Computed values

Within PBEsol0, ordered Mg0.25Zn0.75O (P3m1) (+1.5% uniaxial strain along [0001]) is found to have a theoretical band gap of 3.50 eV. In the lab, Mg0.25Zn0.75O (alloy, P63mc) shows a band gap of 3.83 eV (film, optical absorption).

YAlN2 (P3m1) (-2.4% biaxial strain in the (0001) plane) was studied in HSE06, where its theoretical band gap equals 3.15 eV.

berlinite (AlPO4) (+1.5% uniaxial strain along [11-20]) was studied in PBE0@PBE, where its theoretical band gap equals 8.35 eV. In experiments on unstrained AlPO4 (phase not stated), the optical gap is 8.1 eV.

Within PBEsol, NbYO4 (P-4m2) is found to have a theoretical band gap of 1.65 eV. As measured, NbYO4 (C2/c) has a band gap of 4.4 eV (transmittance).

Within rev-vdW-DF2, HgS (I4/mmm) is found to have a theoretical band gap of 0.00 eV. Experimentally, HgS (P3121) has a band gap of 2.1 eV (red form).

Within PBEsol+D3(BJ), a sheet of Na2H6SnO6 is found to have a theoretical band gap of 4.00 eV.

PbMgO2 (P4mm) was studied in HSE06@PBE, where its theoretical band gap equals 2.62 eV.

Within GFN1-xTB (tight binding), ordered Ge0.25Si0.75 (Pm) (-1.5% biaxial strain in the (001) plane) is found to have a theoretical band gap of 0.17 eV.